First-principles data

crystal	space group	method	remark	result	experimental value
NaSrAs	Pnma	r2SCAN+rVV10	-	atomic volume 26.8 Å^3/atom	NaSrAs (P-62m): volume 27.04 Å³/atom (diffraction)
Hf5Ga2C3	R-3m, No. 166	r²SCAN	-	shear modulus 122 GPa; tensile modulus 292 GPa; ν 0.20; ρ_calc 11.4 g/cm3; B 161 GPa; universal anisotropy factor AU 0.04	-
SrCdGe	Pnma, No. 62	r²SCAN	-	incompressibility 49 GPa	-
AuCrSe2	R-3m, No. 166	r²SCAN	-	bulk/shear modulus ratio 2.95; speed of sound (longitudinal) 3.69 km/s; speed of sound (transverse waves) 1.78 km/s; average elastic wave velocity vm 2.00 km/s; Debye temperature 211 K; κph,min 0.51 W m-1 K-1	-
K2(NO2)(NO3)	P1, No. 1	r²SCAN	-	calculated direct band gap 2.93 eV	-
VNiPd	Pmmn, No. 59	r²SCAN	-	shortest V–Ni bond length 2.40 Å; shortest V–Pd bond length 2.61 Å	-
Y2MgAu4Si3	P-4m2, No. 115	r²SCAN	metallic, and in good metals electrons carry most of the heat	bulk/shear modulus ratio 2.44; speed of sound (longitudinal) 4.33 km/s; speed of sound (transverse waves) 2.23 km/s; average elastic wave velocity vm 2.50 km/s; Debye temperature 279 K; κph,min 0.69 W m-1 K-1	-
Bi3FeO7	P21, No. 4	r2SCAN+U shifted to the HSE06 gap	-	n at 589 nm along the indicatrix axis 49° from the crystallographic c axis 2.65; nb(589 nm) 2.72; index of refraction at 32° to the a-axis for a wavelength of 589 nm 2.87	-
Mg8Zn	I4/mmm, No. 139	r²SCAN	-	formation energy 0.01 eV atom⁻¹	-
LaAgAuGe2	I-4m2, No. 119	r²SCAN	-	calculated E_gap with SO coupling 0.00 eV	-
Hf2CoIr	P4/mmm, No. 123	r²SCAN	-	μ0M 0.28 T; electron spin polarisation at εF 51 %	-
SrMgAu2In	I-4m2, No. 119	r²SCAN	-	interband imaginary permittivity ε″ at 0.5 eV 80; interband imaginary permittivity ε″ at 0.75 eV 37; interband imaginary permittivity ε″ at 1 eV 33; interband imaginary permittivity ε″ at 1.25 eV 22; interband imaginary permittivity ε″ at 1.5 eV 20; interband imaginary permittivity ε″ at 2 eV 8.0	-